Simulation summary

r2SCAN gives CrRh$_{3}$O$_{6}$ (chromium rhodium oxide) [R3] (remark: the magnetic order is undecided) a largest local moment of 2.37 μ_B, a saturation magnetisation μ_0M_s of 0.34 T and an energy of the lowest non-ferromagnetic order relative to the ferromagnetic state of 0.0 meV per magnetic atom.
HSE06 predicts that delafossite AuAlO$_{2}$ [R$\bar{3}$m] has a calculated energy gap of 1.74 eV.
r2SCAN gives Zn$_{2}$HfTiN$_{4}$ (zinc hafnium titanium nitride) [Pc] a formation energy from the elements of -1.09 eV/atom.
r2SCAN+rVV10, at 300 K with vibrations gives AlSb (aluminum antimonide) [F$\bar{4}$3m] a V(300 K) from r2SCAN with phonon contributions of 29.36 Å³ per atom. Measurements on it find a volume of 28.86 Å³/atom (diffraction).
r2SCAN gives NaAl$_{4}$Mo$_{3}$Re$_{4}$O$_{27}$(001) [Pmc2$_{1}$] a surface energy σ of 1.02 J/m^2.
r2SCAN predicts that Ga$_{4}$SnSb$_{3}$ (gallium tin antimonide) [I$\bar{4}$2m] has a total magnetic moment per atom of 0.00 μ_B/atom.
r2SCAN predicts that ScVIr$_{2}$Sb$_{2}$ (scandium vanadium iridium antimonide) [I$\bar{4}$2d] has a formation energy from the elements of -0.81 eV/atom.
r2SCAN gives Rb2Sn2O3 [I213] a formation energy from the elements of -1.57 eV/atom.
r2SCAN predicts that Ba$_{3}$ScGe (barium scandium germanide) [P4/nmm] has a root-mean-square band velocity at E$_{F}$ of 2.04 10⁵ m/s, an ω$_{p}$,a of 1.39 eV, an unscreened plasma frequency along b of 1.39 eV and a Drude plasma frequency for E ∥ c of 0.90 eV.
Boltzmann equation in r2SCAN, with Be's mass set to 72.6 predicts that BeGeN2 [Pna21] (temperature: 300, mass of: Be, mass: 72.6) has a Tr(κ$_{ph}$)/3 at room temperature from the phonon Boltzmann equation at the r2SCAN level, with one atomic species assigned a different mass of 55.28 W/m·K, a r2SCAN Boltzmann-transport lattice thermal conductivity κ$_{l}$ along the best-conducting direction at room temperature after mass substitution on one element of 56.28 W/m·K, a lowest directional κ$_{L}$ at room temperature (r2SCAN, phonon BTE, mass of one element altered) of 53.36 W/m·K, a ratio of κ$_{ph}$ along the most conductive direction to that along the least conductive at room temperature with one element assigned a different mass (Boltzmann transport, r²SCAN meta-GGA) of 1.05, an isotopically pure average lattice thermal conductivity at room temperature (r2SCAN, BTE, one element's mass changed) of 57.60 W/m·K and a mean fractional linewidth ⟨Γ/ω⟩ at room temperature from the phonon BTE (r2SCAN, one element assigned a different mass) of 0.51 %.
AMSET (on r2SCAN's bands) gives Sr$_{2}$Mg$_{2}$As$_{3}$ (strontium magnesium arsenide) [C2/m] a photodiode electron mobility μ$_{n}$ of 33.6 cm²/(V s) and a hole mobility in the photodiode of 31.0 cm²/(V s).
r2SCAN gives Li$_{2}$CuVSe$_{2}$S$_{2}$ [Cmm2] a formation energy from the elements of -1.01 eV/atom.
r2SCAN gives RuSeS(100) [P2$_{1}$3] a VBM depth below vacuum of 5.17 eV.
r2SCAN+rVV10 gives LiAg$_{3}$Si$_{2}$O$_{6}$ [Pca2$_{1}$] a bulk modulus B of 92 GPa.
r2SCAN+rVV10 gives K$_{2}$AgAu$_{2}$ intermetallic [Immm] a shear modulus μ of 17 GPa and a tensile modulus of 46 GPa.
r2SCANh predicts that Ba$_{8}$ZrTi$_{7}$O$_{24}$ (barium zirconium titanium oxide) [I4mm] has a calculated E$_{gap}$ with SO coupling of 3.11 eV, a ρ of 6.05 g/cm³ and a signed distance to the hull of all other phases (positive above) of 5 meV/atom.
r2SCAN+rVV10 gives BaCaHgSb$_{2}$ (barium calcium mercury antimonide) [Cmc2$_{1}$] a V/N of 33.8 Å³ per atom.
r2SCAN gives CuAl$_{4}$As$_{3}$TeSe [Imm2] a formation energy from the elements of -0.60 eV/atom.
r2SCAN gives a (11$\bar{2}$0)-oriented surface of W$_{3}$MoRe$_{2}$C$_{6}$ (tungsten molybdenum rhenium carbide) [P$\bar{6}$] a surface energy σ of 3.58 J/m^2.
phonons at Γ and the response to a field (r2SCAN) gives MgCdSn$_{2}$O$_{6}$ (magnesium cadmium tin oxide) [R3] (temperature: 300, bands: hse06, carriers: electrons, doping: 19) a static dielectric constant used in AMSET of 11.0 and an effective polar phonon frequency in energy units of 64 meV.
r2SCAN+rVV10 predicts that the (001) surface of (NO)(B2F7) [P1] has a surface energy σ of 0.22 J/m^2.
r2SCAN+rVV10 predicts that BeAl$_{2}$Se$_{4}$ (beryllium aluminum selenide) [I$\bar{4}$] (temperature: 300) has a κ$_{ph}$ ∥ c (300 K, BTE, r2SCAN) of 17.03 W/m·K.
HSE06+D3 gives WMo$_{3}$Se$_{8}$ (tungsten molybdenum selenide) [P$\bar{6}$m2] a calculated smallest direct band-gap energy E$_{g}$,dir of 1.91 eV, a ρ of 8.10 g/cm³ and a signed distance to the hull of all other phases (positive above) of 1 meV/atom.
HSE06 gives La$_{2}$O$_{3}$ (lanthanum oxide) [R$\bar{3}$c] (temperature: 300) a c-axis lattice thermal conductivity at room temperature from the Boltzmann transport equation with HSE06 of 4.79 W/m·K.